Calculated properties

Task: estimate the optB88-vdW result for trigonal Ta4CN in P-3m1.
Answer: density of states within about 0.4 eV of the Fermi energy 0.360 states/eV per atom

Task: estimate the PBEsol result for the (11-20) surface of BeSiP2 in R3m (10.8 Å film).
Answer: valence band maximum below the vacuum level 5.27 eV

Q: What does PBE give for cubic Ga4P3N in P-43m?
A: The density of states within about 0.4 eV of the Fermi energy is 0.041 states/eV per atom and the ΔH_mix relative to GaN (F-43m) and GaP (F-43m) is 150.0 meV per atom.

Task: estimate the PBE+D3(BJ) result for an atomically thin sheet of rhombohedral GeCr2SiTe6 in R3 (thickness of 2 layers).
Answer: cleavage energy Ecl 0.45 J m⁻²

Task: estimate the LDA result for an atomically thin sheet of rhombohedral ordered GaSe0.5S0.5 in R3m (thickness of 2 layers) (remark: doubtful).
Answer: valence band maximum below the vacuum level 6.13 eV

Task: estimate the PBE result for orthorhombic Li4Ag4S3O in Imm2.
Answer: average nearest-neighbor distance around S (CN = 6) 2.439 Å

Task: estimate the r²SCAN result for the (0001) surface of hexagonal Mn3Sn in P63/mmc (6.5 Å thick) (remark: doubtful: it includes the strain energy of another functional's geometry).
Answer: surface energy γ 0.58 J m⁻²

Task: estimate the PBEsol result for trigonal YInAlN3 in P3m1.
Answer: average volume per atom 11.7 Å³ per atom

Q: What does PET-OMat-S+D3(BJ) (machine-learned potential) give for tetragonal ordered Cd0.2Zn0.8Se in I-4m2?
A: The ΔEf is -0.63 eV per atom.

Task: estimate the PET-OMat-S (machine-learned potential) result for C54 titanium disilicide in Fddd.
Answer: average volume per atom 14.1 Å³ per atom
In the lab, TiSi2 (Fddd) shows a volume of 14.14 Å³/atom (diffraction).

Q: What does PBEsol give for the (110) surface of cubic aluminum monophosphide (5.8 Å thick)?
A: The E_vac − E_CBM is 5.26 eV.

Task: estimate the PBE result for Bi substituting for Sb in NiSb2O4 in P42/mbc (1 in 8) (remark: not the ground state).
Answer: net spin magnetic moment per cell 8 μ_B and maximum local spin moment 1.562 μ_B